Simulation summary

When trigonal GaScNAs (space group P3m1, No. 156) is calculated with GGA-PBE, the enthalpy of formation is -0.89 eV atom⁻¹.
When zinc blende magnesia (using the ZnO cell parameters) is calculated with GGA-PBE (remark: doubtful; without LO-TO splitting), the ω_max(Γ) is 471 1/cm. In experiments on unstrained MgO (rocksalt, Fm-3m), the highest zone-centre phonon is 396 cm⁻¹ (single crystal, 300 K, infrared spectroscopic ellipsometry).
We ran GGA-PBE on monoclinic ordered Mg0.6Cd0.2Hg0.2S0.2Se0.8 (space group Pm, No. 6) (+1.2% (001) biaxial strain) and found that its conduction-band effective mass is 0.11 m_0.
When monoclinic ordered Ge0.5Si0.5O2 (space group Pc, No. 7) ([010] axis strained uniaxially by +1%) is calculated with GGA-PBEsol, the first-shell O bond distance (max.) is 1.756 Å and the average strain perpendicular to the loading direction is -0.086 %.
When rhombohedral Ga2NP (space group R3m, No. 160) is calculated with MACE-MPA-0+D3(BJ) (machine-learned potential), the enthalpy of formation is -0.29 eV atom⁻¹.
We ran EAM (force field) on trigonal AgPd (space group P3m1, No. 156) (+2.4% (11-20) biaxial strain) and found that its volume per atom is 16.3 Å3/atom.
We ran GGA-PBEsol on trigonal ordered Ga0.5Sc0.5N (space group P3m1, No. 156) and found that its volume per atom is 12.8 Å3/atom.
When Cu3AsSe4 (space group I-42m) (+1.5% biaxial strain in the (100) plane) is calculated with GGA-PBE, the volume per atom is 22.5 Å3/atom.